- dimercury difluoride in I4/mmm, #139, at 1 GPa: vdW-DF-cx lowest optical phonon at the zone centre (negative if imaginary) 33.21 cm⁻¹
- ordered CuAl₀.₅Ga₀.₅Te₂ in Pc, #7: PBEsol calculated smallest direct gap 0.532 eV; vs experiment: CuAl0.5Ga0.5Te2 (alloy, I-42d): band gap = 1.42 eV (nanostructure)
- Sc₂ZrNiCu₂Ga₃ in Ima2, #46: PBEsol density of states within about 0.4 eV of the Fermi level 0.515 states/eV per atom, energy relative to the Amm2 order -1.841 meV/atom
- PbSeS in P2/m, #10: HSE06 calculated smallest direct gap 1.245 eV